Simulation summary

| compound | space group | functional | computed band gap Eg [eV] | measured |
|---|---|---|---|---|
| InSbO₄ | P2/c, No. 13 | r2SCAN+rVV10 | 1.94 | - |
| CaAl₂S₄ | Fd3̄m, No. 227 | r2SCAN+rVV10 | 2.84 | CaAl2S4 (Fddd): optical gap = 4.83 eV (at 13 K, by optical absorption, on a single crystal) |